Within HISS, AlB₂P₂Sb (P3m1) is found to have a volume of 16 Å³ per atom.

Within hybrid DFT (HSE06), CoTaSi (F4̄3m) is found to have a volume of 14 Å³ per atom.

Within vdW-DF3-opt1, Pb4CdS3Se2 (I4mm) is found to have a volume of 26 Å³ per atom.

Within WC, Au (Fm-3m) (+1.5% uniaxial strain along [001]) (remark: doubtful: the k-mesh, or the interpolation on it, may be too coarse) is found to have a volume of 17 Å³ per atom. In the lab, unstrained Au (Fm-3m) shows a volume of 16.96 Å³/atom (diffraction).

chalcostibite copper antimony disulphide (+1.2% biaxial strain in the (100) plane) was studied in PET-OMat-S+D3(BJ) (machine-learned potential), where its volume equals 20 Å³ per atom. In the lab, unstrained CuSbS2 (Pnma) shows a volume of 20.70 Å³/atom (diffraction).

Within DFT (r2SCAN), Zn₄Hg₂S₅Se (R3m) (+2% biaxial strain in the (0001) plane) is found to have a volume of 23 Å³ per atom.

Within MACE-MPA-0 (machine-learned potential), LaMnSbO6 (P312) is found to have a volume of 13 Å³ per atom.

Within MACE-MPA-0 (machine-learned potential), TiHfAsP (P6̄m2) is found to have a volume of 18 Å³ per atom.

CdBeSe₂ (Pmn2₁) was studied in r²SCAN+D3(BJ)-ATM, where its volume equals 22 Å³ per atom.

Ga₂Fe₂La (I4/mmm) was studied in hybrid DFT (HSE06), where its volume equals 20 Å³ per atom.

Sr3CaHg2Ge2 (P-4m2) was studied in DFT (LDA), where its volume equals 26 Å³ per atom.

Within BLYP, RuZr₂Ta₂ (I4/mmm) is found to have a volume of 20 Å³ per atom.

Within DFT-PBEsol, CsCO₃ (R3̄c) is found to have a volume of 23 Å³ per atom.

Within DFT-PBEsol, GaAl₃PAsSb₂ (Amm2) is found to have a volume of 25 Å³ per atom.

Within DFT-PBEsol, Hf3Zn2CdGa6 (C2/m) is found to have a volume of 16 Å³ per atom.

Within DFT (r2SCAN), BaZn3Al (I4mm) is found to have a volume of 22 Å³ per atom.

Within hybrid DFT (HSE06), CoAl3 (P63/mmc) is found to have a volume of 14 Å³ per atom.

graphite (carbon) (P6₃/mmc) (started as P63/mmc) was studied in r²SCAN+rVV10, where its volume equals 9 Å³ per atom. In the lab, it shows a volume of 8.82 Å³/atom (diffraction).

Within SOGGA, Co₂Rh₂SrBaAs₄ (C222) is found to have a volume of 19 Å³ per atom.

zinc-blende cadmium(II) selenide (-2% biaxial strain in the (110) plane) was studied in bond-order (force field), where its volume equals 27 Å³ per atom. As measured, unstrained CdSe (P63mc) has a volume of 28.05 Å³/atom (diffraction).

TiRb₂F₄Cl₂ (C2/m) was studied in DFT (r2SCAN), where its volume equals 21 Å³ per atom.

Bi₄Sb₂S₃ (P3̄m1) (+2.25% biaxial strain in the (0001) plane) was studied in rVV10, where its volume equals 30 Å³ per atom.

Within PET-OMat-S (machine-learned potential), LaPt3 (Pm-3m) is found to have a volume of 19 Å³ per atom. As measured, it has a volume of 16.91 Å³/atom (diffraction).

Within BEEF-vdW, Zr₃S₅Te (P3m1) (+3% uniaxial strain along [11-20]) is found to have a volume of 27 Å³ per atom.

AgCs₅I₄ (I4/mmm) was studied in PBEsol+D3(BJ), where its volume equals 51 Å³ per atom.

In₂YCsI₆ (R3) was studied in MACE-MPA-0 (machine-learned potential), where its volume equals 53 Å³ per atom.

MnRuRhGe (F-43m) was studied in HSE12, where its volume equals 14 Å³ per atom.

Li₃FrS₂ (P3̄m1) was studied in DFT (r2SCAN), where its volume equals 34 Å³ per atom.

Cd2SnGeP4 (I-4) (+3.6% biaxial strain in the (100) plane) was studied in DFT-PBEsol, where its volume equals 24 Å³ per atom.

Ta₂O₅ (ditantalum pentoxide) (Pmmn) (+4.5% biaxial strain in the (001) plane) was studied in SevenNet-l3i5+D3(BJ) (machine-learned potential), where its volume equals 15 Å³ per atom. In experiments on unstrained Ta2O5 (Pmmm), the volume is 12.73 Å³/atom (diffraction).

Within r²SCAN+rVV10, CaRhCoP2 (I-4m2) is found to have a volume of 15 Å³ per atom.

delafossite silver indium oxide (R3̄m) (+1.6% biaxial strain in the (11-20) plane) was studied in DFT-PBEsol, where its volume equals 15 Å³ per atom. Measurements on unstrained AgInO2 (R-3m) find a volume of 14.63 Å³/atom (diffraction).